Simulation summary

TPSS run on WVTaN3 (space group Amm2, no. 38), uniaxially strained by -1.2% along [001] finished: N(E) within ~0.2 eV of E_F = 0.414 states/eV per atom
B3LYP run on ScYAl2O6 (space group P-3m1) finished: calculated band gap = 6.2 eV
DFT (PBE) run on cubic perovskite calcium stannate (remark: doubtful) finished: direction-averaged hole mass m_h (harmonic mean) = 1.058 m_0
PET-OMAD-S+D3(BJ) (machine-learned potential) run on wurtzite zinc selenide, (0001)-plane biaxial strain: +3% finished: strain energy E_s = 15.89 meV atom⁻¹, average in-plane stress (tensile positive) = 3.721 GPa
DFT (PBEsol) run on Fe2OSe (space group R-3m) finished: atomic volume = 12 Å³ per atom
PBE+D3(BJ) run on TeI2 (space group P42/mnm), at 2 GPa finished: relative volume variation = -11.91 %
SevenNet-0 (machine-learned potential) run on Ag3BO3 (silver orthoborate) (space group R-3c, no. 167) finished: atomic volume = 15 Å³ per atom; vs measured: volume 13.59 Å³/atom (diffraction)
vdW-DF2 run on CdSnS2 (space group P-6m2, no. 187) (remark: doubtful: the gap is so narrow that the bands may be inverted) finished: electron effective mass m* = 0.23 m_0
DFT (PBEsol) run on LiAg3O2 (space group Ibam), +3.38% shear strain between [010] and [001] finished: calculated band gap = 0.8 eV
DFT (PBE) run on ordered Hf0.25Zr0.75O2 (space group P1, no. 1) finished: a = 5.179 Å, b-axis lattice constant = 5.231 Å, c = 5.365 Å, volumetric mass density = 6.723 g/cm³, average nearest-neighbor distance = 2.091 Å, minimum first-shell coordination distance d_min of Hf = 2.047 Å
DFT (PBEsol) run on hcp platinum (remark: doubtful: it includes the strain energy of another functional's geometry) finished: energy relative to fcc = 63.89 meV atom⁻¹
DFT (PBEsol) run on AlGaZnO4 (space group Imma, no. 74), ε_biax = +2.4% in the (001) plane, all other strains zero finished: calculated E_g^dir = 2.869 eV
PET-OMat-S (machine-learned potential) run on ordered In0.5Ga0.5As0.5Sb0.5 (space group Pmm2, no. 25) finished: atomic volume = 30 Å³ per atom
PET-OMat-S (machine-learned potential) run on Ni4MgGe (space group P-6m2) finished: E_f = -0.2 eV atom⁻¹
DFT (PBE) run on ScLiS2 (space group P-6m2, no. 187) finished: E_f = -1.6 eV atom⁻¹
DFT-LDA run on KCrP2S7 (space group C2) finished: calculated band gap = 1.0 eV
Stillinger-Weber (force field) run on ordered Hg0.5Zn0.5Se0.5Te0.5 (space group R3m, no. 160), ε_biax = +2.4% in the (0001) plane, all other strains zero (remark: without LO-TO splitting) finished: maximum zone-center phonon frequency (no LO-TO splitting) = 280 cm⁻¹
EAM (force field) run on Cu8NiPt3 (space group Pmmm, no. 47), uniaxially strained by -0.75% along [100] finished: strain energy E_s = 0.158 meV atom⁻¹, σ_uniaxial (tensile > 0) = -0.574 GPa
PBE+D3(BJ) run on SnW3S6Se2 (space group Pm, no. 6) finished: atomic volume = 19 Å³ per atom
HSE06+D3(BJ)-ATM run on Cd5HgSe6 (space group P3m1) finished: calculated E_g^dir = 1.107 eV
WC run on Zn2Ca (space group Imma, no. 74), 3 GPa finished: calculated band gap = 0.0 eV
DFT-LDA run on Sn2GeSeTe2 (space group P-3m1, no. 164) finished: wavenumber of the lowest-lying optical phonon at the Brillouin zone centre (negative if imaginary) = -47.48 cm⁻¹
DFT-LDA run on InTe (indium monotelluride) (space group C2/m, no. 12) (remark: doubtful: it includes the strain energy of another functional's geometry) finished: total-energy difference E − E_P-6m2 = 7.10 meV atom⁻¹
DFT (PBEsol) run on Ni2Li2CS (space group P4mm, no. 99) finished: N(E) within ~0.2 eV of E_F = 0.417 states/eV per atom